DFT results

Hf2AlKO6 (space group Amm2, #38) was studied in MACE-MPA-0 (machine-learned potential), where its E_form equals -3.0 eV atom⁻¹. NiPdTe4 (space group P2/m, #10) was studied in MS2, where its density of states within about 0.2 eV of the Fermi energy equals 0.471 states/eV per atom. Ir8HfSc3 (space group R3m, #160) was studied in DFT-r2SCAN, where its density of states within about 0.4 eV of the Fermi energy equals 0.732 states/eV per atom. Nb3GeO8 (space group P4/mmm, #123) was studied in DFT-PBE, where its mass density equals 6.213 g/cm^3, its average nearest-neighbour interatomic distance equals 2.106 Å, its unit-cell edge length a equals 3.533 Å and its average distance from the Nb site to its 8 nearest neighbors equals 2.151 Å. Ag2AlBC2 (space group P-6m2) was studied in MACE-MPA-0 (machine-learned potential) (remark: doubtful: it relaxed to a cell whose proportions differ from the given one's by over 8%), where its E_form equals 0.8 eV atom⁻¹. MoWS3Te (space group P3m1, #156) was studied in PBE+D3(BJ), where its unit-cell edge length a equals 3.231 Å, its unit-cell edge length c equals 12.53 Å, its mass density equals 7.383 g/cm^3 and its average nearest-neighbour interatomic distance equals 2.461 Å. LiSiH3O3 (space group Pna21, #33) was studied in r²SCAN+D3(BJ), where its calculated smallest valence-to-conduction band gap at the same k-point equals 5.440 eV. Experimentally, ScN (Fm-3m) has a band gap of 0.9 eV. Within DFT-HSE06, rock-salt ScN (space group Fm-3m) is found to have a calculated E_gap of 0.9 eV. TiN (+2% biaxial strain in the (110) plane) was studied in MEAM (force field), where its frequency of the lowest Γ-point optical mode (negative values denote imaginary frequencies) equals 484.8 cm⁻¹. BiCd2AsTe6 (space group P31m, #157) was studied in DFT (LDA), where its calculated E_gap equals 0.0 eV. Ta2O5 (space group Cmmm) (+0.75% biaxial strain in the (001) plane) was studied in revPBE (remark: without LO-TO splitting), where its top zone-centre optical mode equals 782 cm⁻¹. In experiments on WB2 (hexagonal), the density is 12.75 g/cm³. WB2 (space group R-3m, #166) was studied in DFT-PBEsol, where its mass density equals 12.54 g/cm^3, its average nearest-neighbour interatomic distance equals 1.932 Å, its unit-cell edge length a equals 3.002 Å, its unit-cell edge length c equals 20.93 Å and its average distance from the W site to its 10 nearest neighbors equals 2.336 Å. ZnCdMg2O4 (space group Cm, #8) was studied in DFT-PBE, where its orientationally averaged effective hole mass (harmonic average) equals 0.841 m_0. Within LAK, AlScO3 (space group R3, #146) (R3 order with 62% unlike pairs) (remark: doubtful: it includes the strain energy of another functional's geometry) is found to have an energy difference ΔE with respect to the R32 arrangement having 75% dissimilar-atom pairs of 1.902 meV atom⁻¹. Within DFT-PBE, Al2PAs (space group P3m1, #156) is found to have an electron band mass of 0.38 m_0. NbW2MoO8 (space group Cmmm) was studied in DFT-r2SCAN, where its density of states within about 0.4 eV of the Fermi energy equals 0.389 states/eV per atom. Al5Cu3 (space group Pm, #6) (+2% uniaxial strain along [100], other dimensions held) was studied in EAM (force field), where its total energy per atom referenced to zero strain equals 2.903 meV atom⁻¹ and its σ (uniaxial, tension positive) equals 3.035 GPa. BiZnPbBr (space group P-6m2, #187) was studied in DFT (LDA), where its density of states within about 0.2 eV of the Fermi energy equals 0.289 states/eV per atom. Within DFT-PBEsol, Hf2SrBaO6 (space group Amm2, #38) is found to have a mass density of 8.104 g/cm^3, an average nearest-neighbour interatomic distance of 2.185 Å, a unit-cell edge length a of 7.843 Å, a b-axis lattice constant of 3.220 Å, a unit-cell edge length c of 11.00 Å and an average distance from the Hf site to its 6 nearest neighbors of 2.101 Å. AlB5N5P (space group Cm, #8) was studied in PET-OMat-S+D3(BJ) (machine-learned potential) (remark: without LO-TO splitting), where its top zone-centre optical mode equals 1411 cm⁻¹. Ti2CsP2 (space group I4/mmm, #139) (on the lattice of CsMn2P2) was studied in DFT-PBEsol, where its density of states within about 0.2 eV of the Fermi energy equals 0.843 states/eV per atom. Measurements on InP (P63mc) find a band gap of 1.42 eV (nanostructure, 300 K, photoluminescence). Within DFT-PBE, wurtzite InP (space group P63mc) is found to have a calculated E_gap of 0.7 eV. Within PBE0@PBE, AlGaAs2 (space group P3m1, #156) is found to have a calculated smallest valence-to-conduction band gap at the same k-point of 1.893 eV. AlGaSb2 (space group P-4m2, #115) (at 4 GPa) was studied in PET-OMAD-S (machine-learned potential), where its V/N equals 27 A^3/atom.